Simulation summary

Compound; Symmetry; Functional; Result; measured
Ni5V; P4/mmm; MACE-MPA-0 (machine-learned potential); lowest zone-centre optic mode frequency (negative when imaginary) 102.5 cm⁻¹; -
GaAs; P63/mmc; GFN1-xTB (tight binding); V/N 19.8 Å³/atom; GaAs (F-43m): volume = 22.59 Å³/atom (diffraction)